Computed values

## neptunium gold silicide (NpAu2Si2) in No. 139, (100)-oriented surface, film 8.3 angstroms in thickness
r2SCAN meta-GGA results
net magnetization: 0.87 μB/atom

## Mn2Ga5 intermetallic, (100) slab, ca. 9 Å thick, outermost gallium exchanged for aluminum
DFT (PBEsol) results
net magnetization: 0.67 μB/atom

## Ni4Cu intermetallic in No. 87
HSE06 hybrid DFT results
remark: doubtful: the cells may be in different spin or electronic states, so their differences needn't come from the stated change
net magnetization: 0.61 μB/atom

## CoPt intermetallic in No. 160, (11-20)-oriented surface, film 4.0 angstroms in thickness
BEEF-vdW results
net magnetization: 1.20 μB/atom

## strontium copper cobalt fluoride (SrCuCo2F8) in No. 65
MVS results
net magnetization: 0.58 μB/atom

## Fe6Ge2Si in No. 189
TASK results
net magnetization: 1.51 μB/atom

## CrRh8 intermetallic, (100) slab, around 8 Å thick, {110} surface in the parent cubic setting, substitutional Co on the outermost Rh sites
DFT (PBEsol) results
remark: doubtful
net magnetization: 0.63 μB/atom

## AlB2-type B2Tb(11-20) slab, film 8.0 angstroms in thickness
DFT (PBEsol) results
net magnetization: 2.03 μB/atom

## PuPt intermetallic in No. 63
r2SCAN meta-GGA results
net magnetization: 2.64 μB/atom
observed: saturation moment per atom 0.11 μB (magnetisation)

## ytterbium iron germanide (YbFe4Ge2) in No. 136, (001)-oriented surface, film 9.4 angstroms in thickness
DFT (PBEsol) results
net magnetization: 1.09 μB/atom

## TiRuFeGe in F-43m, (110) surface, 4.2 Å film
TASK results
remark: doubtful
net magnetization: 0.39 μB/atom

## cadmium nickel fluoride (CdNiF4) in No. 65, (100)-oriented surface, film 10.4 angstroms in thickness
LDA+U results
net magnetization: 0.33 μB/atom

## Fe4Ni5 intermetallic in No. 139, (100)-oriented surface, film 11.3 angstroms in thickness
HISS results
net magnetization: 1.86 μB/atom

## IrRh3 intermetallic, (111) slab, ca. 11 Å thick, outermost iridium exchanged for cobalt
r2SCAN meta-GGA results
net magnetization: 0.42 μB/atom

## double perovskite CoLa2O6Pt(010) slab, film 11.6 angstroms in thickness
DFT (PBEsol) results
net magnetization: 0.30 μB/atom

## gadolinium thallium selenide (GdTlSe2) in No. 166
HSE06 hybrid DFT results
net magnetization: 1.75 μB/atom

## Pt4NiCu5 intermetallic in No. 12
optPBE-vdW results
net magnetization: 0.03 μB/atom

## uranium titanium oxide (UTi2O6) in No. 12, (110)-oriented surface, film 13.7 angstroms in thickness
optPBE-vdW results
net magnetization: 0.22 μB/atom

## RhNi3 in Pm-3m, (111) surface, 8.2 Å film
r2SCAN meta-GGA results
net magnetization: 0.91 μB/atom

## hexagonal O8U3(10-10) slab, film 5.9 angstroms in thickness
DFT (PBEsol) results
net magnetization: 0.18 μB/atom

## U4Ir4TlIn intermetallic in No. 83
DFT (PBEsol) results
net magnetization: 0.24 μB/atom

## CrAl12 intermetallic, (001) slab, thickness t ≈ 8 Å
rMS-RPBEl results
net magnetization: 0.10 μB/atom

## MgCe2Ni2 intermetallic in No. 127, (100)-oriented surface, film 3.7 angstroms in thickness
PBEsol+SOC results
net magnetization: 0.42 μB/atom

## FeTi2O5 in Cmcm, (001) surface, 10.0 Å film
r2SCAN meta-GGA results
net magnetization: 0.50 μB/atom

## UBi2 intermetallic in No. 129, (100)-oriented surface, film 4.4 angstroms in thickness
DFT-LDA results
remark: not the ground state
net magnetization: 0.65 μB/atom

## AgCl6Cs2Fe double perovskite
HSE06 hybrid DFT results
remark: not the ground state
net magnetization: 0.50 μB/atom

## Rh2NiGe in Fm-3m, (110) surface, 4.2 Å film
SOGGA results
net magnetization: 0.41 μB/atom

## silver iron oxide (AgFeO2) in No. 15
MS-B86bl results
net magnetization: 0.25 μB/atom

## CoPtCu4 intermetallic in No. 164, (10-10)-oriented surface, film 6.7 angstroms in thickness
DFT (PBEsol) results
net magnetization: 0.28 μB/atom

## Mn2FeSn intermetallic in No. 216, (110)-oriented surface, film 8.4 angstroms in thickness
HSE06 hybrid DFT results
net magnetization: 2.76 μB/atom

## L12 Al3Tm
PBEsol+SOC results
net magnetization: 0.28 μB/atom

## TiRuFeAl in F-43m, (110) surface, 4.2 Å film
DFT (PBEsol) results
net magnetization: 0.38 μB/atom